DFT results

orthorhombic CuIr$_2$Sr$_2$Si$_3$ in Amm2 / HSE06 / calculated energy band gap: 0.00 eV
tetragonal Sn$_3$Pd$_{12}$Ti in P4/mmm, neutral palladium-on-tin antisite (PdSn) (site 2 of 2), calculated in a cell of 32 atoms / r2SCAN / average outward movement of the atoms coordinating the defect site: -0.007 angstrom / largest displacement of a host atom: 0.076 angstrom
cubic ZnCuRhHf in F$\bar{4}$3m, substitutional titanium on the hafnium site (TiHf), sublattice concentration 1/8 / HSE06 / density of states within about 0.4 eV of the Fermi energy: 0.524 states/eV per atom
rhombohedral Cu$_2$Ag$_5$ in R$\bar{3}$m, substitutional zinc on the silver site (ZnAg) (site 1 of 3), sublattice concentration 1/20 / r2SCAN (remark: doubtful) / energy of substitution: -0.17 eV
alpha-P3N5 in C2/c, C substituting for N (site 2 of 3), 1 in 20 / r2SCAN0 / calculated E$_{gap}$ (HOMO-LUMO): 3.364 eV / total spin moment per cell: 1 μB / max. atomic spin moment m$_s$: 0.428 μB
hexagonal ZnTa$_4$C$_2$P in P$\bar{6}$m2, substitutional boron on the carbon site (BC), sublattice concentration 1/8 / r2SCAN / density of states within about 0.4 eV of the Fermi energy: 0.278 states/eV per atom
Pd4NiAlP in P4/mmm, Zn substituting for Pd, 1 in 16 / HSE06 / density of states within about 0.4 eV of the Fermi energy: 0.228 states/eV per atom
chalcopyrite-ordered GaAs$_{0.5}$Sb$_{0.5}$(110), film thickness 4.2 Å / MACE-MPA-0 (machine-learned potential) / surface energy per unit area: 0.42 J m-2
tetragonal ZnNiTi$_4$(110) in P4/mmm, film thickness 8.4 Å / HSE06 (remark: doubtful: the cells may be in different spin or electronic states, so their differences needn't come from the stated change) / electron work function: 4.03 eV
FrSeO2F in P21/m, (010) surface, 16.5 Å film / sX-LDA / ionisation energy: 7.60 eV
orthorhombic indium sulfide in Fddd, neutral indium monovacancy (VIn) (site 1 of 2), in the sulfur-rich limit, using a cell of 40 atoms / r2SCAN / ΔE$_f$: 3.64 eV
tetragonal PdPtSi in P4/nmm, neutral palladium monovacancy (VPd), calculated in a cell of 24 atoms / PBEsol / density of states within about 0.4 eV of the Fermi energy: 0.222 states/eV per atom
KLiZnTe2 in C2/m, (100) surface, 6.0 Å film / optB86b-vdW / ionisation energy: 3.91 eV
cubic SnCaF$_6$(001) in Fm$\bar{3}$m, film thickness 8.4 Å / r2SCAN / EA: 3.78 eV
CsKLiAlH6 in F-43m / HSE06 / polycrystalline transverse sound velocity: 2.309 km/s / θ$_D$^el: 321.7 K
CuBO2 in I-42d, (110) surface, 12.2 Å film / LDA / ionisation energy: 5.01 eV
ilmenite-type ZnSnO3 in R-3, (10-11) surface, 8.7 Å film / vdW-DF-C09 / calculated minimum direct band gap: 1.394 eV [observed: bulk ZnSnO3 (R-3): optical gap = 3.7 eV (at an unstated temperature, by optical absorption)]
Fe2Al in I41/amd, (001) surface, 16.7 Å film / LDA / electron work function: 4.40 eV
hexagonal W$_3$NbS$_6$Se$_2$ in P$\bar{6}$m2 / rev-vdW-DF2 / density of states within about 0.4 eV of the Fermi energy: 0.242 states/eV per atom
monoclinic AgNaRaSiS$_4$ in C2 / MS-B86bl / median ħω of optical transitions: 6.751 eV / mixing enthalpy with respect to I222 RaAg$_2$SiS$_4$ and I222 RaNa$_2$SiS$_4$: 2.721 meV per atom
monoclinic Sc$_5$GeS$_5$ in C2/m / r2SCAN / shortest interatomic distance: 2.555 angstrom
orthorhombic Zn$_2$MgSSe$_2$ in Imm2, substitutional chlorine on the selenium site (ClSe) (next to 4 Zn), sublattice concentration 1/10 / HSE06 / calculated widest DOS gap near the Fermi level E$_F$: 2.784 eV / calculated E$_{gap}$ (HOMO-LUMO): 0.000 eV
orthorhombic TaCl$_3$Br in Immm, neutral chlorine monovacancy (VCl) (1-fold site), calculated in a cell of 30 atoms / r2SCAN+D3(BJ) / total spin moment per cell: 1 μB / max. atomic spin moment m$_s$: 0.320 μB
tetragonal Co$_2$RuGeSi$_2$ in P4mm / r2SCAN (remark: doubtful) / Voigt–Reuss–Hill shear modulus: 75.48 GPa / isotropic Young's modulus in the Voigt–Reuss–Hill (VRH) scheme: 203.5 GPa / second-order elastic constant C$_{11}$: 362.2 GPa / second-order elastic constant C$_{12}$: 130.1 GPa / second-order elastic constant C$_{13}$: 183.0 GPa / second-order elastic constant C$_{33}$: 292.4 GPa